Compound  Space group  Theory  Average volume per atom [Å³ per atom]  lab value
Sr4CuRu3O12  Im-3m  DFT (r2SCAN)  12.2  -
Ba<sub>8</sub>Pd<sub>2</sub>Ag  No. 12  DFT (r2SCAN)  51.2  -
RbCmS2  P63/mmc  r2SCAN+rVV10  28.1  -
TiRuRhZn  P4mm  DFT (r2SCAN)  13.9  -
Ag2BiGaS4  Pmn21  DFT (r2SCAN)  24.0  -
Mg<sub>14</sub>CuSn  No. 187  DFT (r2SCAN)  21.5  -
CuMgScTe<sub>3</sub>  No. 11  r2SCAN+rVV10  25.2  -
ScHf<sub>2</sub>Zn<sub>2</sub>  No. 63  DFT (r2SCAN)  18.9  -
Cs<sub>3</sub>Sr<sub>2</sub>CaBr<sub>9</sub>  No. 164  r2SCAN+rVV10  39.5  -
Rb<sub>3</sub>PO<sub>3</sub>S  No. 161  DFT (r2SCAN)  23.1  -
Nb<sub>13</sub>Rh<sub>3</sub>  No. 38  DFT (r2SCAN)  17.2  -
CaAgSnTe3  P21/m  r2SCAN+rVV10  29.4  -
La3SbSe2  Immm  r2SCAN+rVV10  30.4  -
SrScF<sub>5</sub>  No. 71  DFT (r2SCAN)  17.4  -
Y3Pt9GaB2  P-3m1  DFT (r2SCAN)  17.1  -
Ba<sub>3</sub>Pu<sub>4</sub>O<sub>12</sub>  No. 12  r2SCAN+U  17.2  -
V<sub>3</sub>SeBr<sub>7</sub>  No. 8  r2SCAN+U+rVV10  26.0  -
BaAl<sub>2</sub>Si<sub>2</sub>  No. 62  DFT (r2SCAN)  23.4  volume 23.16 Å³/atom (298 K, diffraction)
Mg<sub>3</sub>RhBi  No. 51  DFT (r2SCAN)  21.7  -
Sc<sub>2</sub>Hf<sub>3</sub>Fe<sub>2</sub>  No. 12  DFT (r2SCAN)  19.3  -
UPoO  No. 129  r2SCAN+rVV10  23.4  -
GdYO<sub>2</sub>  No. 166  DFT (r2SCAN)  18.2  -
Ca<sub>5</sub>Si<sub>4</sub>  No. 12  DFT (r2SCAN)  24.9  -
Pd<sub>2</sub>Pt<sub>3</sub>In  No. 70  DFT (r2SCAN)  15.7  -
Sc<sub>4</sub>ZrAl<sub>2</sub>  No. 166  DFT (r2SCAN)  21.7  -
Pd<sub>2</sub>ZnIn  No. 225  DFT (r2SCAN)  15.8  -
Mg<sub>3</sub>RuRh<sub>2</sub>In<sub>3</sub>  No. 189  DFT (r2SCAN)  17.8  -
AlP<sub>3</sub>N<sub>3</sub>HBr<sub>4</sub>Cl<sub>6</sub>  No. 2  r2SCAN+rVV10  24.4  -
FeRh<sub>6</sub>Ir  No. 123  DFT (r2SCAN)  13.7  -
orthorhombic Ru<sub>2</sub>Ge<sub>3</sub>  -  DFT (r2SCAN)  15.2  volume 15.11 Å³/atom (diffraction)
FeRh8Pt2  C2/m  DFT (r2SCAN)  13.9  -
RbNaTaBr6  P-31c  r2SCAN+rVV10  35.4  -